Simulation summary

Calculations on Ga substituting for Ge (next to 1 S and 2 Se) in SnGe3SSe3 (space group Pm) (1 in 12) with r2SCAN+rVV10 yield a total magnetic moment per cell of 1 μB and a largest local magnetic moment (spin contribution) of 0.185 μB.

Calculations on an isolated sheet of Ga4Se3Te (space group P2/m) (2-layer) with r²SCAN yield an EA of 4.11 eV.

Calculations on the (10-11) AgAl surface (space group R-3m) (slab thickness = 5.1 Å) with GGA-PBE yield a γ_surf of 0.78 J m⁻².

Calculations on Ge3PbSi2 (space group I-4m2) with PET-OMAD-S (machine-learned potential) yield a volume of 24.3 Å3/atom.

Calculations on indium replacing lithium (InLi) in LiPt2Sn (space group P63/mmc) (1-in-8 replacement) with GGA-PBEsol yield a DOS within ~0.4 eV of E_F of 0.440 states/eV per atom.

Calculations on an isolated sheet of BiSbSe4Sn (space group R3m) (1-layer-thick film) with rev-vdW-DF2 yield a formation enthalpy of -0.33 eV per atom.

With GGA-PBEsol, we obtain for Cd2ClP3 (space group C2/c) a volume of 22.0 Å3/atom. When Cd2ClP3 (Cc) is measured, the volume is 22.13 Å³/atom (diffraction).

Calculations on the (110) HfN3Ti2 surface (space group I4/mmm) (slab thickness = 6.5 Å) with GGA-PBEsol (remark: doubtful: it includes the strain energy of another functional's geometry) yield a γ_surf of 1.66 J m⁻².

Calculations on MgO4Zn3 (space group Pm-3m) with GGA-PBE yield a unit cell dimension a of 4.319 Å.

Calculations on InGaAlAs3 (space group P3m1) with r²SCAN yield a m_h* (harmonic average over directions) of 0.136 m_e.

With LDA, we obtain for the (10-10) anti-CdI2-type OTi2 surface (slab thickness = 10.3 Å) a work function Φ of 3.37 eV.

With rSCAN, we obtain for an isolated sheet of GaInSSe (space group R3m) (3-layer) (remark: doubtful) an EA of 5.37 eV.

With AM05, we obtain for a neutral N vacancy (next to 3 Si) in GeSi5N8 (space group I-4) (28-atom cell) (remark: doubtful) a total magnetic moment per cell of 0.333 μB and a largest local magnetic moment (spin contribution) of 0.126 μB.

Calculations on the (100) surface of Ag3Sb (space group Pmmn) (4.8 Å film) with GGA-PBEsol yield a DOS within ~0.2 eV of E_F of 0.206 states/eV per atom.

Calculations on the (110) B1 BiY surface (slab thickness = 11.0 Å) with GGA-PBEsol yield a work function Φ of 3.91 eV.

Calculations on nitrogen replacing oxygen (NO) (site 3 of 8) in O2Si (space group C2) (N doping level: 12.5%) with GGA-PBE (remark: doubtful) yield a largest local magnetic moment (spin contribution) of 0.551 μB.

Calculations on an isolated sheet of HfSn2Te6 with GGA-PBEsol yield a work function Φ of 5.16 eV.

With GGA-PBEsol, we obtain for a neutral iron-site vacancy (VFe) in Co2FeNi (space group I-4m2) (supercell size: 32 atoms) (remark: doubtful) a DOS within ~0.4 eV of E_F of 1.665 states/eV per atom, a spin polarisation in the vicinity of the Fermi level of -13.27 %, a total magnetic moment per cell of 27.88 μB and a largest local magnetic moment (spin contribution) of 2.572 μB.

Calculations on the (100) Pt2Si surface (space group I4/mmm) (slab thickness = 7.9 Å) with PET-OMat-S (machine-learned potential) yield a γ_surf of 1.45 J m⁻².

With GGA-PBE, we obtain for wurtzite CSi a calculated largest spacing between adjacent energy levels near the Fermi level of 2.287 eV and a calculated gap between the highest occupied and lowest unoccupied levels of 2.287 eV. Measurements on CSi (P63mc) find a band gap of 3.3 eV (2H, 298 K, indirect, approximate).

Calculations on NiAs-type CrSb with PET-OMat-S (machine-learned potential) yield a volume of 20.5 Å3/atom. Measurements on it find a volume of 19.88 Å³/atom (diffraction).

With GGA-PBE, we obtain for In2GaAlO6 (space group Cm) a unit cell dimension a of 12.62 Å, a lattice parameter b of 3.238 Å and a length of lattice vector c of 6.029 Å.

Calculations on an isolated sheet of α-OSn (1-layer-thick film) with LDA yield a calculated band gap of 2.93 eV. As measured, OSn (P4/nmm) has an optical gap of 4.2 eV (nanostructure, 1 layer, electron energy-loss onset).

Calculations on the (11-20) CdMgTe2 surface (space group P3m1) (slab thickness = 9.1 Å) with GLLB-SC yield a calculated band gap of 3.68 eV.

Calculations on an isolated sheet of CdO6Sn5 (space group Pmm2) (1-layer-thick film) with LDA (remark: doubtful) yield an EA of 3.20 eV.

With LDA, we obtain for the (11-20) surface of Al2CS (space group R3m) (6.9 Å film) (remark: doubtful: it includes the strain energy of another functional's geometry) a γ_surf of 1.43 J m⁻².

Calculations on the (110) AlCo2Fe3 surface (space group P4/mmm) (slab thickness = 5.9 Å) with GGA-PBEsol yield a γ_surf of 2.42 J m⁻².

Calculations on the (11-20) surface of RbLiO (space group P63/mmc) (3.4 Å film) with LDA yield a mean nearest-neighbour distance of 2.003 Å, a slab thickness d between the centres of the outermost atoms of 4.510 Å and a minimum nearest-neighbour distance of 1.748 Å.

Calculations on the (100) IrSi2Ti surface (space group Pmn21) (slab thickness = 5.9 Å) with GGA-PBE yield a γ_surf of 1.38 J m⁻².

With EAM (force field), we obtain for CuFe (space group P4/mmm) a volume of 12.0 Å3/atom.

With GGA-PBE, we obtain for Ag3AsS4 (space group Pmn21) (remark: doubtful: it includes the strain energy of another functional's geometry) a formation enthalpy of -0.07 eV per atom.

With PET-OMat-S (machine-learned potential), we obtain for FeCo2Si6 (space group P-3m1) a volume of 12.9 Å3/atom.